We ran DFT (r2SCAN) on Mg₂Sn₅S₅Se₂ (R3m, no. 160) (under biaxial strain of -2.4% in the (101̄0) plane) and found that its lattice constant a is 4.068 Å, its lattice constant c is 68.50 Å, its density is 4.993 g/cm³, its mean distance to the nearest neighbour is 2.787 Å, its shortest distance from Sn to its first shell of neighbours is 2.839 Å and its longest distance from Sn to its first shell of neighbours is 2.950 Å. We ran PET-OMat-S (machine-learned potential) on La2AlLuO6 (Pm) (+1% uniaxial strain along [001]) and found that its energy relative to the unstrained cell is -0.076 meV/atom and its uniaxial stress, positive in tension is 0.111 GPa. When MnB₂ (P6/mmm, no. 191) (ε_[0001] = +2.4%, uniaxial) is calculated with DFT (LDA), the density of states within about 0.4 eV of the Fermi level is 0.318 states/eV per atom, the largest spin moment on one atom is 1.971 μB, the magnetocrystalline anisotropy (positive for an easy axis) is -0.031 meV/atom, the magnetocrystalline anisotropy per volume (positive for an easy axis) is -0.692 MJ/m³, the orbital moment of the most magnetic element is 0.005 μB and the energy relative to the unstrained cell is 3.709 meV/atom. When unstrained MnB2 (P6/mmm) is measured, the ordered moment is 2.6 μB (powder, for Mn, neutron diffraction). When HfPtGe (Pnma, no. 62) (using the WPtGe cell parameters) is calculated with r²SCAN+SOC, the density of states within about 0.4 eV of the Fermi level is 0.285 states/eV per atom. We ran rVV10 on RuN3O3I (P63mc) (on the lattice of RuN3O3Br) (remark: doubtful) and found that its mean electron effective mass is 4.99 electron masses. When Li₂MgCdF₆ (P4/mmm, no. 123) is calculated with PET-MAD-S 1.6+D3(BJ) (machine-learned potential), the formation energy is -2.81 eV per atom. We ran hybrid DFT (HSE06) on NaCrS2 (P-3m1) and found that its formation energy is -1.23 eV per atom. We ran DFT (r2SCAN) on K2Li2HfSe4 (C2/m) and found that its elastic Debye temperature is 253.2 K. When Zr₁₂In₂BiPb (Fm3̄, no. 202) is calculated with DFT (r2SCAN), the formation energy is -0.27 eV per atom. When C3H6N8 (P-1) is calculated with rVV10 (remark: doubtful), the hole mass (harmonic mean over directions) is 2.623 m_e. We ran GLLB-SC on AlGa₃O₆ (R3, no. 146) (under biaxial strain of +1% in the (0001) plane) and found that its hole mass (harmonic mean over directions) is 1.795 m_e. When Sc₄Sb₂PS (P4/mmm, no. 123) is calculated with DFT (PBEsol), the formation energy is -1.28 eV per atom.